{"compound": "RbGa3S5", "space_group": "I212121", "method": "DFT (r2SCAN)", "magnetization M [μB per atom]": 0.00}
{"compound": "MnCrI4", "space_group": "P-1", "method": "r²SCAN+U", "mass density [g/cm³]": 4.73, "formation energy with respect to competing phases [meV atom⁻¹]": 9}
{"compound": "TaMo2C2", "space_group": "R-3m", "method": "DFT (r2SCAN)", "mass density [g/cm³]": 11.03, "formation energy with respect to competing phases [meV atom⁻¹]": 64, "E_coh per atom [eV atom⁻¹]": 7.18, "N(E_F) [per eV per atom]": 0.44}
{"compound": "Fe2Ni3Be", "space_group": "P4/mmm", "method": "DFT (r2SCAN)", "remark": "the magnetic order is undecided", "largest atomic magnetic moment [Bohr magnetons]": 2.97, "magnetisation μ_0M [T]": 1.32, "magnitude of the spin polarization at the Fermi level [%]": 39, "min(E_non-FM) − E_FM [meV per magnetic atom]": 3.1}
{"compound": "Ga2InOs", "space_group": "Pmn21", "method": "hybrid DFT (HSE06)", "calculated smallest direct gap [eV]": 1.39}
{"compound": "Ag2CdLu2S5", "space_group": "C2/m", "method": "DFT (r2SCAN)", "mass density [g/cm³]": 6.74, "formation energy with respect to competing phases [meV atom⁻¹]": 57, "E_coh per atom [eV atom⁻¹]": 4.35}
{"compound": "lanthanum vanadate", "space_group": "P4/nbm", "system": "non-spin-polarized", "method": "DFT (PBE)", "cell volume per atom [Å^3/atom]": 13.6, "experimental value": "LaVO4 (P21/c): volume = 13.91 Å³/atom (diffraction)"}
{"compound": "Rb2SnBr5Cl", "space_group": "Cm", "method": "vdW-DF3-opt2", "cell volume per atom [Å^3/atom]": 32.2}
{"compound": "Br2Cl2GeV", "space_group": "I212121", "method": "r²SCAN+U", "cell volume per atom [Å^3/atom]": 27.9}
{"compound": "NaFePd2O6", "space_group": "C2/m", "system": "compare: mixture", "method": "DFT (PBE)", "DFT-PBE atomic volume [Å^3/atom]": 13.23, "PBE formation energy [eV atom⁻¹]": -0.821, "maximum atomic magnetic moment (PBE) [Bohr magnetons]": 1.20}
{"compound": "AsSbSeTe2", "space_group": "R3m", "method": "r²SCAN+D4", "mass density [g/cm³]": 6.13, "formation energy with respect to competing phases [meV atom⁻¹]": 33}
{"compound": "Cr2NbO6", "space_group": "C2/m", "method": "r²SCAN+U", "remark": "the magnetic order is undecided", "magnetization M [μB per atom]": 0.00}
{"compound": "hafnium oxide", "space_group": "P63/mmc", "method": "DFT (PBE)", "cell volume per atom [Å^3/atom]": 10.7, "experimental value": "HfO2 (P21/c): volume = 11.53 Å³/atom (diffraction)"}
{"compound": "K3SbS4", "space_group": "I-43m", "method": "hybrid DFT (HSE06)", "calculated VBM–CBM gap [eV]": 3.37}
{"compound": "CoO6ReSr", "space_group": "P4/nmm", "method": "r²SCAN+U", "largest atomic magnetic moment [Bohr magnetons]": 2.86, "magnetisation μ_0M [T]": 0.00, "min(E_non-FM) − E_FM [meV per magnetic atom]": -11}
{"compound": "BiScO3", "space_group": "C2/c", "method": "DFT (r2SCAN)", "magnetization M [μB per atom]": 0.00}